First-principles data

compound, space group, theory, volume [Å³/atom], experiment
InYO2F2, No. 4, DFT (r2SCAN), 14, -
Nb4TiLa4O15, No. 167, DFT (r2SCAN), 13, -
rhombohedral perovskite NbKO3, -, DFT (r2SCAN), 13, NbKO3 (P4mm): volume 12.98 Å³/atom (diffraction)
Li2BaIr, Cmcm, optB86b-vdW, 22, -
In4AgRh3, No. 229, r2SCAN+rVV10, 17, -
NaBa4Be2Zr2B6O18Cl3, P42nm, DFT (PBEsol), 15, -
ZnSb2Te, No. 160, hybrid DFT (HSE06), 32, -
LaScPd2SnTe, P-4m2, DFT (PBEsol), 24, -
SnInHf4C2, No. 187, DFT (r2SCAN), 17, -
Ti2HfO6, No. 14, hybrid DFT (HSE06), 11, -
TaBi2YBa4O12, No. 8, DFT (r2SCAN), 16, -
SnCoPa, No. 216, DFT (r2SCAN), 21, -
Ga2CuLi4, No. 166, DFT (r2SCAN), 14, -
Pt5Ru, No. 123, DFT (r2SCAN), 15, -
AlIn2Ag2CuMg6, No. 123, DFT (r2SCAN), 19, -
WO3, No. 176, hybrid DFT (HSE06), 16, WO3 (P21/c): volume 13.22 Å³/atom (diffraction)
Sn2AgTeSe2, No. 139, DFT (r2SCAN), 26, -
YCuAsO, P4/nmm, DFT (r2SCAN), 16, -
RhSmSe3, No. 62, DFT (r2SCAN), 21, -
Al3CsGeSb2, No. 131, hybrid DFT (HSE06), 30, -
GaNb2Si3, No. 38, DFT (r2SCAN), 15, -
GaCdHg2Mg4, No. 140, DFT (r2SCAN), 21, -
VTlTeO6, No. 9, r2SCAN+U, 14, -
Ca3As2O6, No. 148, DFT (r2SCAN), 14, -
BiNaTe2, No. 166, r2SCAN+rVV10, 32, -
CaSn4Te5, R-3m, r2SCAN+rVV10, 32, -
Bi2Ti2O7, Fd-3m, DFT (r2SCAN), 12, -
SnTl2Se2, No. 166, r2SCAN+rVV10, 30, -
Na2TiOS2, P21/c, r2SCAN+rVV10, 20, -
NaMg5CdInO8, Immm, r2SCANh, 10, -
L10 PdMn, No. 123, DFT (r2SCAN), 15, volume 14.84 Å³/atom (diffraction)
TiCl2, P63/mmc, HSE06+D3, 20, -